DFT results

crystal & space group & case & theory & result & observed \\
\hline
stishovite (silica) & - & - & rigid-ion Morse (force field) & bulk modulus 297 GPa & bulk modulus = 298 GPa (stishovite, isothermal, Birch-Murnaghan fit with K' = 0.7, static compression X-ray diffraction) \\
tetragonal tungsten digermanide & I4/mmm & 3 GPa & PBEsol & volume 14.7 Å³/atom & - \\
trigonal copper(II) bromide & P$\bar{3}$m1 & - & rev-vdW-DF2 & volume 23.2 Å³/atom & CuBr2 (C2/m): volume = 25.58 Å³/atom (293 K, diffraction) \\
tetragonal TaNbRu$_{2}$ & P4/mmm & (001) plane strained biaxially by -0.8% & PBEsol & lattice constant a 3.007 Å; lattice constant c 6.837 Å; density 12.79 g/cm³; mean distance to the nearest neighbour 2.695 Å; shortest distance from Ru to its first shell of neighbours 2.660 Å; longest distance from Ru to its first shell of neighbours 3.196 Å & - \\
zinc-blende aluminum nitride & - & (001) plane strained biaxially by -1.6% & PBE & volume 10.5 Å³/atom & unstrained AlN (P63mc): volume = 10.43 Å³/atom (diffraction) \\
indium(III) telluride & - & 2D slab & PBEsol & ionization potential 4.85 eV & - \\
trigonal MgZn$_{2}$O$_{3}$ & P3m1 & (10$\bar{1}$0) plane strained biaxially by -3% & PBE & lattice constant c 15.27 Å; density 4.698 g/cm³; mean distance to the nearest neighbour 1.980 Å; shortest distance from Zn to its first shell of neighbours 1.984 Å; longest distance from Zn to its first shell of neighbours 2.008 Å; strain normal to the (10-10) plane 3.138 % & - \\
CuAu-ordered Ga$_{2}$AsSb & - & constrained to the In$_{2}$AsSb lattice & LDA (VWN) & density of states within about 0.2 eV of the Fermi level 0.471 states/eV per atom & - \\